Computed values

formula; symmetry; case; theory; volume [Å³ per atom]; observed
Al3GaN4; C2/m; -; MS2; 8.5; -
Zr2SSe2Te; Cm; ε_[010] = -1%, uniaxial; rev-vdW-DF2; 26.5; -
Ag5Sr; P6/mmm; (11-20) in-plane biaxial strain of -3%; DFT-HSE06; 21.8; unstrained Ag5Sr (P6/mmm): volume = 21.29 Å³/atom (diffraction)
Ga4BAs5; R3m; ε_[11-20] = +1%, uniaxial; MACE-MPA-0 (machine-learned potential); 21.9; -
WNbSSe3; P3m1; (0001) in-plane biaxial strain of -0.8%; HSE06+D3(BJ); 18.8; -
Nb2WAu2; I4/mmm; -; LAK; 18.1; -
AlMg2NaS4; I-42m; (100) in-plane biaxial strain of +2.4%; DFT-PBEsol; 22.9; -
CsCl2; I4/mmm; -; PBEsol+D4; 36.1; -
InScN2; Cm; -; MS1; 15.2; -
ZnLiCl3; Cmc21; -; HSE06+D3(BJ); 21.0; -
Sr2ZnO2Cl2; I4/mmm; -; r2SCAN+rVV10; 17.7; -
Cu2ScLaO4; P-3m1; -; DFT-r2SCAN; 15.5; -
AuHf; P4/nmm; -; HISS; 19.3; -
zinc-blende cadmium selenide; F-43m; ε_[111] = -1.6%, uniaxial; DFT-r2SCAN; 28.7; unstrained CdSe (P63mc): volume = 28.05 Å³/atom (diffraction)
Ca3AlGa2Si2TaO14; C2; -; PBE0; 12.2; -
Pd5LiAs; P4/mmm; -; PET-OMat-S (machine-learned potential); 15.7; -
NbTaBaO6; Cm; -; r2SCAN+SOC; 15.7; -
Zr4Se3S5; Cm; -; HSE06+D3(BJ); 22.3; -
Pt2Ta; Cmcm; ε_[100] = +1.5%, uniaxial; AM05; 15.8; unstrained Pt2Ta (Cmcm): volume = 15.90 Å³/atom (diffraction)
Al2InYN4; I-4; (001) in-plane biaxial strain of +3%; PET-OMAD-S+D3(BJ) (machine-learned potential); 13.0; -
TaAl5; P4/mmm; -; r2SCAN+SOC; 16.2; -
Al3Ag2; I4/mmm; -; PET-MAD-S 1.6 (machine-learned potential); 16.7; -
Zn3Ni2Nb; P4/mmm; -; PET-OMat-S (machine-learned potential); 13.4; -
Au3AgPd6Sb2; Cm; -; PET-MAD-S 1.6 (machine-learned potential); 17.0; -